{"compound": "AgAl3As2Te2", "space_group": "P-4m2", "system": "-0.8% biaxial strain in the (100) plane", "method": "HSE06", "calculated Eg (direct) [eV]": 1.592}
{"compound": "magnesium cadmium zinc telluride (Mg2CdZn3Te6)", "space_group": "P3m1", "method": "r2SCAN", "formation energy [eV per atom]": -0.7}
{"compound": "BaGe2Br6", "space_group": "C2/m", "method": "EV93", "effective mass of electrons [m0]": 0.63}
{"compound": "In2MgGeN4", "space_group": "I-42m", "system": "on the lattice of MgIn2SnN4", "method": "PET-OMat-S (machine-learned potential)", "remark": "without LO-TO splitting", "highest Γ-point phonon frequency [cm^-1]": 582}
{"compound": "CuScSTe", "space_group": "C2/m", "method": "N12", "formation energy [eV per atom]": -1.0}
{"compound": "CuBC4N4", "space_group": "P-43m", "system": "-2.4% biaxial strain in the (111) plane", "method": "PBEsol", "strain energy [meV per atom]": 2.787, "avg. in-plane stress (+ = tension) [GPa]": -1.130}
{"compound": "sodium rhodium selenide (NaRhSe2)", "space_group": "P-3m1", "method": "PBEsol", "C13 [GPa]": 36.83, "C33 [GPa]": 72.33, "C44 [GPa]": 24.90, "Hill-averaged Poisson ratio": 0.283, "polycrystalline longitudinal sound velocity [km s⁻¹]": 4.147, "transverse elastic wave velocity in the polycrystal [km s⁻¹]": 2.280}
{"compound": "lanthanum indium bismuth sulfide (LaIn2BiS4)", "space_group": "P2/m", "method": "LMBJ", "calculated band-gap energy [eV]": 0.8}
{"compound": "Cu2Al5", "space_group": "C2/m", "method": "PBEsol", "near-Fermi-level density of states (DOS, window half-width ≈ 0.2 eV) [states/eV per atom]": 0.332}
{"compound": "Al2CO", "space_group": "I-42d", "system": "+2% uniaxial strain along [100]", "method": "PBEsol", "strain energy [meV per atom]": 1.177, "axial stress under uniaxial loading (tensile positive) [GPa]": 1.793}
{"compound": "magnesium scandium germanide (MgScGe2)", "space_group": "P4/mmm", "method": "r2SCAN+D3(BJ)-ATM", "formation energy [eV per atom]": -0.5}
{"compound": "rubidium cobalt fluoride (RbCoF6)", "space_group": "R-3m", "system": "on the lattice of RbIrF6", "method": "LDA", "magnetization M [μB per atom]": 0.2}
{"compound": "Mg3STe2", "space_group": "P-3m1", "system": "+1% biaxial strain in the (10-10) plane", "method": "PET-OMAD-S+D3(BJ) (machine-learned potential)", "lowest zone-center optical phonon frequency (negative if imaginary) [cm^-1]": 75.98}
{"compound": "Nb4Ag3", "space_group": "P6/mmm", "method": "vdW-DF-cx", "near-Fermi-level density of states (DOS, window half-width ≈ 0.2 eV) [states/eV per atom]": 1.002}
{"compound": "Pb3Ge3S2Se2Te2", "space_group": "Cm", "system": "on the lattice of Sn3Ge3S2Se2Te2", "method": "HSE06", "remark": "doubtful: it relaxed to a cell whose proportions differ from the given one's by over 8%", "calculated band-gap energy [eV]": 0.9}
{"compound": "WSnCu6Se4S4", "space_group": "Imm2", "method": "PET-MAD-S 1.6 (machine-learned potential)", "average volume per atom [Å^3/atom]": 21}
{"compound": "Cd3Zn2SSe4", "space_group": "Imm2", "system": "+1.5% biaxial strain in the (001) plane, other dimensions held", "method": "PBEsol", "strain energy [meV per atom]": 4.221, "avg. in-plane stress (+ = tension) [GPa]": 1.747}
{"compound": "NiCN2", "space_group": "Cmcm", "method": "PBEsol", "lattice parameter a [Å]": 3.059, "lattice parameter b [Å]": 5.258, "lattice parameter c [Å]": 9.177, "calculated density [g/cm^3]": 4.441, "mean nearest-neighbor separation [Å]": 1.441}
{"compound": "YNi2Si2", "space_group": "I4/mmm", "system": "+2% biaxial strain in the (110) plane", "method": "rev-vdW-DF2", "average volume per atom [Å^3/atom]": 15, "experiment": "unstrained YNi2Si2 (I4/mmm): volume 14.97 Å³/atom (diffraction)"}
{"compound": "TeAsCl", "space_group": "P3m1", "method": "BEEF-vdW", "remark": "without LO-TO splitting", "highest Γ-point phonon frequency [cm^-1]": 235}
{"compound": "strontium gold phosphide (Sr2AuP)", "space_group": "R-3m", "method": "r2SCAN", "effective mass of electrons [m0]": 0.27}
{"compound": "L12 Co3Ti", "space_group": "Pm-3m", "system": "-2.4% biaxial strain in the (110) plane", "method": "PBEsol", "remark": "doubtful: the cells may be in different spin or electronic states, so their differences needn't come from the stated change; without LO-TO splitting", "highest Γ-point phonon frequency [cm^-1]": 312}
{"compound": "iron cobalt boride (Fe3CoB2)", "space_group": "Fmm2", "method": "HSEsol", "near-Fermi-level density of states (DOS, window half-width ≈ 0.4 eV) [states/eV per atom]": 0.308, "spin polarization around the Fermi energy [%]": -20.93, "maximum atom-resolved spin moment [Bohr magnetons]": 3.008, "energy of mixing ΔE_mix (reference states: Fe2B and Co2B, both in space group I4/mcm) [meV per atom]": -10.35}
{"compound": "CoPS", "space_group": "Pmn21", "method": "HSE06", "calculated band-gap energy [eV]": 1.2, "experiment": "CoPS (pyrite-type derivative, tetragonal): band gap 0.4 eV (298 K)"}
{"compound": "scandium gallium nitride (Sc5Ga3N8)", "space_group": "R-3m", "method": "PBEsol", "low-frequency dielectric constant": 46}
{"compound": "Ge7Sn3", "space_group": "Imm2", "method": "r2SCAN", "remark": "without LO-TO splitting", "highest Γ-point phonon frequency [cm^-1]": 266}
{"compound": "tin titanium selenide (SnTi2Se6)", "space_group": "C2/m", "method": "optB88-vdW", "near-Fermi-level density of states (DOS, window half-width ≈ 0.2 eV) [states/eV per atom]": 0.268}
{"compound": "strontium magnesium phosphide (SrMg5P4)", "space_group": "P-3m1", "method": "r2SCAN", "hole conductivity effective mass (directional harmonic mean) [m0]": 0.363}
{"compound": "CoPt2Ni", "space_group": "P-1", "method": "EAM (force field)", "average volume per atom [Å^3/atom]": 13}
{"compound": "Pd2Ni intermetallic", "space_group": "I4/mmm", "method": "PBEsol+SOC", "calculated band-gap energy [eV]": 0.0}
{"compound": "CuYOS", "space_group": "R-3m", "method": "PBEsol", "remark": "without LO-TO splitting", "highest Γ-point phonon frequency [cm^-1]": 462}
{"compound": "cobalt vanadium silicide (Co2VSi3)", "space_group": "P-4m2", "method": "PBEsol", "C33 [GPa]": 310.4, "C44 [GPa]": 97.32, "Hill-averaged Poisson ratio": 0.310, "polycrystalline longitudinal sound velocity [km s⁻¹]": 7.547, "transverse elastic wave velocity in the polycrystal [km s⁻¹]": 3.958, "Debye temperature from elastic constants [K]": 563.5}